Calculated properties

revTPSS predicts that Bi2 Cu1 Na1 O2 S2 in P-4m2 has a median photon energy hν for optical transitions of 4.305 eV. DFT-PBEsol gives yttrium hexaboride in Pm-3m (ε_biax = +2% in the (110) plane) a mean atomic volume of 9.9 Å³/atom. DFT-PBEsol predicts that SrS3 in Aea2 (-1.2% biaxial strain in the (001) plane) has a mean atomic volume of 23.7 Å³/atom. OFR2 predicts that Fe6 Sn1 Tl1 in P4/mmm has a magnetic moment per atom of 1.73 μ_B/atom. HISS predicts that Al6 Cu3 Pt1 Ru2 in P4/mmm has a theoretical bandgap of 0.00 eV. DFT-HSE06 predicts that Al2 Ga2 N5 Sc1 in I-4m2 (ε_biax = -1% in the (001) plane) has a theoretical direct band gap of 3.649 eV, a ΔE vs. the undeformed cell of 1.913 meV per atom and a mean in-plane normal stress in the tension-positive convention of -2.578 GPa. PET-OMat-S (machine-learned potential) predicts that Co1 Zn8 in P-62m has a lowest zone-center optical phonon frequency (negative if imaginary) of 56.03 cm⁻¹. MS2 gives SrNbNO2 in I4/mcm an E − E(Ima2) of 52.30 meV per atom. PBEsol+D3(BJ) gives anticotunnite lithium oxide (+1.5% uniaxial deformation along [001], cell otherwise fixed) (remark: doubtful) a mh* (harmonic average over directions) of 1.504 m_0. MACE-MPA-0 (machine-learned potential) predicts that Fe1 Ir2 Mo1 in P4/mmm (under uniaxial strain of +2.4% in the [001] direction) has a ΔE vs. the undeformed cell of 9.986 meV per atom and a uniaxial stress σ (positive in tension) of 9.499 GPa. DFT-r2SCAN predicts that La1 Ni1 Si1 in I4_1md has a theoretical bandgap of 0.00 eV. In the lab, La1 Ni1 Si1 (I41md) shows a band gap of 0 eV (a metal, no gap). DFT-r2SCAN gives Mo2 Nb3 Ti2 in R-3m an electronic DOS in a window of about ±0.2 eV centered on the Fermi energy of 1.085 states/eV per atom, a G_Hill of 52.65 GPa, a polycrystalline Young's modulus (Hill) of 143.4 GPa, an elastic stiffness c11 of 246.5 GPa, an elastic stiffness c12 of 144.8 GPa and an elastic stiffness c13 of 129.3 GPa. DFT-HSE06 gives cobalt thiogallate in P-3m1 a theoretical bandgap of 0.00 eV. DFT-r2SCAN gives Co1 Gd1 Pb5 in P4/mmm a magnetic moment per atom of 1.20 μ_B/atom. LMBJ gives manganese(II) chloride in P4/nbm (remark: doubtful) a mh* (harmonic average over directions) of 6.121 m_0. DD-PBE0+SOC gives CsRb3P2Br10 in Pmm2 (at 1.5 GPa) a theoretical direct band gap of 4.188 eV.